{"formula": "CoNiCu2", "sg": "P4mm", "xc": "RPBE", "density of states N(E) averaged over approximately EF ± 0.2 eV [states/eV per atom]": 0.699, "near-EF spin polarization [%]": -52.71, "largest single-site spin moment (m_max) [μB]": 1.633}
{"formula": "Ta2NbSi6", "sg": "C222", "case": "(001) in-plane biaxial strain of +2%, no out-of-plane cell relaxation", "xc": "SevenNet-l3i5 (machine-learned potential)", "E_strain [meV/atom]": 12.81, "mean in-plane stress (negative in compression) [GPa]": 6.507}
{"formula": "orthorhombic La3Ni2O7", "sg": "Cmcm", "xc": "PBE+U", "formation energy [eV per atom]": -2.84}
{"formula": "Ti3Ag", "sg": "Pm-3n", "xc": "r²SCAN", "formation energy [eV per atom]": 0.02}
{"formula": "In3Ga2AlP6", "sg": "P3m1", "xc": "GGA-PBEsol", "C13 [GPa]": 38.64, "C33 [GPa]": 157.5, "C44 [GPa]": 30.87, "Poisson's ratio from the Hill-averaged bulk and shear moduli": 0.280, "calculated Vickers hardness (empirical relation) [GPa]": 5.758, "isotropic aggregate VP [km s⁻¹]": 5.430}
{"formula": "ScGaO3", "sg": "R3c", "case": "under an applied pressure of 2.5 GPa", "xc": "GGA-PBE", "volume [Å3/atom]": 10.8}
{"formula": "In2WO6", "sg": "P42/mnm", "case": "+2% biaxial strain in the (001) plane, other dimensions held", "xc": "HSE06+D3(BJ)-ATM", "computed band gap [eV]": 2.86}
{"formula": "η-AuSn4", "sg": "Ccce", "case": "under biaxial strain of +1.5% in the (010) plane", "experiment": "unstrained AuSn4 (Aea2): volume = 24.84 Å³/atom (diffraction)", "xc": "SCAN", "volume [Å3/atom]": 25.6}
{"formula": "rutile-type SiO2", "experiment": "optical gap = 8.75 eV (single crystal, 290 K, optical absorption threshold)", "xc": "HSE06@PBE", "computed lowest direct band-gap energy E_dir [eV]": 7.695}
{"formula": "Gd3CeO4", "sg": "Amm2", "case": "under an applied pressure of 15 GPa", "xc": "HSEsol", "largest single-site spin moment (m_max) [μB]": 7.010}
{"formula": "AlNbO4", "sg": "P-4m2", "case": "at 20 GPa", "xc": "GLLB-SC", "computed lowest direct band-gap energy E_dir [eV]": 4.487}
{"formula": "MgZn3O4", "sg": "P-43m", "experiment": "MgZn3O4 (alloy, P63mc): band gap = 3.83 eV (film, optical absorption)", "xc": "GGA-PBEsol", "computed band gap [eV]": 1.18}
{"formula": "CaSrZr2O6", "sg": "Amm2", "xc": "MACE-MPA-0 (machine-learned potential)", "volume [Å3/atom]": 14.9}
{"formula": "TaP", "sg": "P-6m2", "xc": "PET-OMat-S (machine-learned potential)", "volume [Å3/atom]": 15.9}
{"formula": "W3Mo2", "sg": "Fmmm", "case": "under biaxial strain of +2% in the (001) plane", "xc": "PET-OMat-S (machine-learned potential)", "volume [Å3/atom]": 16.4}
{"formula": "Fe7Pt8Ni", "sg": "Cmmm", "xc": "AM05", "remark": "doubtful: it includes the strain energy of another functional's geometry", "formation energy [eV per atom]": -0.19}
{"formula": "Ga2AlAs3", "sg": "Imm2", "case": "+1.6% uniaxial strain along [010]", "xc": "GW (G₀W₀@PBEsol)", "computed lowest direct band-gap energy E_dir [eV]": 1.580}
{"formula": "Pb4C3Ge", "sg": "P-4m2", "xc": "revPBE+D3(BJ)", "volume [Å3/atom]": 22.0}
{"formula": "Cu2FeSnS4", "sg": "Fmm2", "case": "under biaxial strain of +4.5% in the (100) plane", "experiment": "unstrained Cu2FeSnS4 (stannite, I-42m): density = 4.437 g/cm³ (calculated from X-ray cell)", "xc": "LDA", "unit-cell parameter a [angstrom]": 7.171, "lattice constant b [angstrom]": 7.877, "c-axis length [angstrom]": 10.86, "density [g/cm³]": 4.653, "average distance from each atom to its closest neighbor [angstrom]": 2.270, "min. Cu–1NN distance [angstrom]": 2.275}
{"formula": "HfZr2N3", "sg": "P21/m", "case": "+1% uniaxial strain along [100]", "xc": "PET-OMat-S (machine-learned potential)", "volume [Å3/atom]": 12.0}
{"formula": "zinc-blende ZnS", "sg": "F-43m", "experiment": "band gap = 3.68 eV (cubic, 298 K)", "xc": "GGA-PBEsol", "computed band gap [eV]": 2.09}
{"formula": "Zr2Br3Cl5", "sg": "P1", "case": "+2% biaxial strain in the (001) plane", "xc": "HSE", "computed lowest direct band-gap energy E_dir [eV]": 4.258}
{"formula": "RuIr3GeSi3", "sg": "R3", "case": "with the lattice vectors of RuCo3GeSi3", "xc": "LDA", "density of states N(E) averaged over approximately EF ± 0.2 eV [states/eV per atom]": 0.465}
{"formula": "Hf2ZrTiN4Br4", "case": "2D slab, under an in-plane biaxial strain of +0.75%", "xc": "LDA", "E_strain [meV/atom]": 1.267, "average in-plane stress (tensile positive) [N/m]": 1.381}